Formula  Space group  Case  Method  Remark  Theoretical electronic band gap [eV]  measured
orthorhombic tin monosulfide  #62  +3% biaxial strain in the (100) plane  HSE06@PBE  -  1.35  unstrained SnS (orthorhombic (GeS-type, Pnma)): band gap 1.16 eV (single crystal, 20 K, x-polarised optical absorption)
tetragonal NaCuSe  #129  -2.4% uniaxial strain along [110]  GGA-PBEsol  -  0.00  -
tetragonal iron(III) niobate  #119  -  GGA-PBE  not the ground state  0.00  FeNbO4 (phase not stated): optical gap 2.05 eV (indirect, photoelectrolysis quantum efficiency)
orthorhombic VGeSi  #22  -  r2SCAN+rVV10  -  0.00  -
hexagonal sodium antimonide  #194  -  HSE06@PBE  -  1.03  band gap 1.1 eV (hexagonal, n-type photocathode)
Zr2TaNbN4  Pmm2  -1% biaxial strain in the (001) plane  LDA  -  0.00  -
orthorhombic Pb$_{2}$SnTiO$_{6}$  #25  -  HSEsol  -  3.01  -
trigonal Si$_{6}$C$_{5}$Ge  #156  -  GFN1-xTB (tight binding)  -  0.00  -
trigonal ordered AlSe$_{0.25}$S$_{0.75}$  #156  -  rSCAN  -  1.58  -
orthorhombic ordered Cs$_{0.5}$Rb$_{2.5}$AuGe$_{4}$  #25  -0.8% biaxial strain in the (001) plane  PBE0@PBE  doubtful: the step to a band edge, which was taken from another method's bands, may not hold here  1.96  -
rhombohedral AuVO$_{2}$  #166  -  HSE06  -  0.00  -
YGe2SbTe5  P3m1  at 1 GPa  HSE06@PBE  -  0.69  -